At the HSE06 level, a two-dimensional (2D) nanosheet of WMoSe4 (tungsten molybdenum selenide) shows a calculated smallest direct gap of 1.900 eV.
At the GLLB-SC level, Ga5AlAs6 [P3m1] (+1.2% biaxial strain in the (0001) plane) shows a calculated smallest direct gap of 0.913 eV.
At the HSEsol level, aluminum nitride (lattice parameters set to GaN values) shows a calculated smallest direct gap of 4.796 eV. Experiment gives unstrained AlN (hexagonal, P63mc) a band gap of 6.28 eV (0 K).
According to PBEsol, ScSi2TaO8 [I-4m2] has a calculated smallest direct gap of 3.938 eV.
According to HSE06@PBE, Al4As3Sb [Cm] (+0.5% biaxial strain in the (010) plane) has a calculated smallest direct gap of 1.565 eV.
At the GW (G0W0@PBE) level, Li3As [Fm-3m] shows a calculated smallest direct gap of 3.307 eV.
According to HSE06@PBE, MgZnTe2 (magnesium zinc telluride) [R3m] has a calculated smallest direct gap of 2.195 eV.
At the PBE level, Sc2YAl3O9 (scandium yttrium aluminum oxide) [Cmmm] shows a calculated smallest direct gap of 2.016 eV.
According to PBE+D3(BJ), SiO2 [P6222] (at 2.5 GPa) has a calculated smallest direct gap of 5.847 eV. Experimentally, SiO2 (P42/mnm) at ambient pressure has an optical gap of 8.75 eV (single crystal, 290 K, optical absorption threshold).
According to GW (G0W0@PBE), BaO [P4/nmm] has a calculated smallest direct gap of 4.708 eV. As measured, BaO (NaCl type, Fm-3m) has a smallest direct gap of 3.98 eV (single crystal, 2 K, direct gap at X point).
At the PBEsol level, Y2ScInN4 (yttrium scandium indium nitride) [P2/m] shows a calculated smallest direct gap of 0.708 eV.
At the r2SCANh level, Sc2InGaSe6 (scandium indium gallium selenide) [R3] (+2% equibiaxial strain in (0001)) shows a calculated smallest direct gap of 1.412 eV.
At the PBE level, GaAl2N3 (gallium aluminum nitride) [P-3m1] shows a calculated smallest direct gap of 2.668 eV. Experiment gives GaAl2N3 (alloy, P63mc) a band gap of 4.87 eV (film, optical transmittance and reflectance).
According to r²SCAN, rutile germanium dioxide [P42/mnm] (biaxially strained by +2% in the (100) plane, cell otherwise fixed) has a calculated smallest direct gap of 1.823 eV. Experiment gives unstrained GeO2 (rutile, P42/mnm) a band gap of 4.68 eV (10 K, optical absorption).
At the PBE level, Hg2Cd3S4Se [R3m] (remark: doubtful: the gap is so narrow that the bands may be crossed or inverted) shows a calculated smallest direct gap of 0.033 eV.
According to PBEsol, KNaAl2Te4 (potassium sodium aluminum telluride) [I422] (+1.5% strain applied along the [001] axis) has a calculated smallest direct gap of 1.468 eV.
At the GLLB-SC level, a two-dimensional (2D) nanosheet of Mo3S4Te2 (uniaxially strained by -1.6% along a shortest lattice vector) shows a calculated smallest direct gap of 2.287 eV.
At the rev-vdW-DF2 level, WMoS4 (tungsten molybdenum sulfide) [Pmma] (lattice parameters set to WMoSe4 values) shows a calculated smallest direct gap of 1.328 eV. In the lab, unstrained WMoS4 (alloy, P63/mmc) shows a smallest direct gap of 1.85 eV (photoluminescence).
According to PBE0@PBE, KLaSn2O6 (potassium lanthanum tin oxide) [P4/mmm] (under 2.5 GPa pressure) has a calculated smallest direct gap of 4.666 eV.
According to PBEsol, hexagonal zinc sulfide (from an initial WZ structure) has a calculated smallest direct gap of 2.156 eV. Experimentally, it has a band gap of 3.91 eV (2H, 2 K, gap at Gamma).
According to HSE06@PBE, SnGe2N4 [Imma] (biaxially strained by +1.5% in the (001) plane, cell otherwise fixed) has a calculated smallest direct gap of 1.179 eV.
According to PBE, CdZnO2 [P-4m2] (remark: doubtful: the gap is so narrow that the bands may be crossed or inverted) has a calculated smallest direct gap of 0.143 eV.
According to LDA, hexagonal GST (+2% strain applied along the [1-100] axis) (remark: doubtful: the gap is so narrow that the bands may be crossed or inverted) has a calculated smallest direct gap of 0.141 eV. In experiments on unstrained Ge2Sb2Te5 (hexagonal, P-3m1), the optical gap is 0.5 eV.
At the HSE06@PBE level, Cd3ZnS4 (cadmium zinc sulfide) [P-43m] (biaxially strained by +1% in the (001) plane, cell otherwise fixed) shows a calculated smallest direct gap of 2.237 eV.
According to r²SCAN, baddeleyite-type hafnium oxide (+0.75% equibiaxial strain in (001)) has a calculated smallest direct gap of 4.566 eV. Measurements on unstrained HfO2 (monoclinic, P21/c) find a smallest direct gap of 5.61 eV (powder, 300 K, diffuse reflectance).
At the HSEsol level, MgCu2Se2 (magnesium copper selenide) [P-4m2] (+1% strain applied along the [100] axis) (remark: doubtful: the step to a band edge, which was taken from another method's bands, may not hold here) shows a calculated smallest direct gap of 0.456 eV.
At the HSE06@PBE level, KBC7 [Amm2] shows a calculated smallest direct gap of 0.703 eV.
At the PBEsol level, pyrochlore cadmium pyrotantalate ([001]–[110] shear strain: +6.75%) shows a calculated smallest direct gap of 2.312 eV.
At the r2SCAN+D3(BJ) level, phosphorus tribromide [P63] (-0.5% equibiaxial strain in (0001)) shows a calculated smallest direct gap of 3.413 eV.
At the PBE level, RbK5Br6 (rubidium potassium bromide) [C2/m] (lattice parameters set to RbK5Cl6 values) shows a calculated smallest direct gap of 4.912 eV.
According to PBE, La4Zr3O12 (lanthanum zirconium oxide) [R-3] has a calculated smallest direct gap of 3.993 eV.
According to MS2, Ge2As2Te5 [P-3m1] has a calculated smallest direct gap of 0.406 eV.